Calculated properties

r2SCAN+rVV10 with independent particles and G0W0's gap, at 589 nm run on marshite (copper(I) iodide), on the r2SCAN+rVV10 structure finished: refractive index n = 2.37; vs measured: refractive index = 2.313 (at 671 nm)
r²SCAN run on Ag2MgGaF7 (Imma, orthorhombic), Va_Mg^× defect, Mg-rich (remark: ends as Ag on Mg's site beside a vacancy of Ag) finished: E_f = 9.2 eV
r2SCAN+rVV10 run on Ba3Pd (Imm2, orthorhombic) finished: density of states at the Fermi level = 0.57 per eV per atom
HSE06 run on alpha-Al2O3 (R-3c), Cl on O's site next to La on Al's site (remark: Cl_O–La_Al(-1) is lower with its parts further apart; the host may rearrange around Cl_O–La_Al(-1)) finished: metastable E(0/-) - E_VBM = 7.65 eV, metastable E_CBM - E(0/-) = 0.46 eV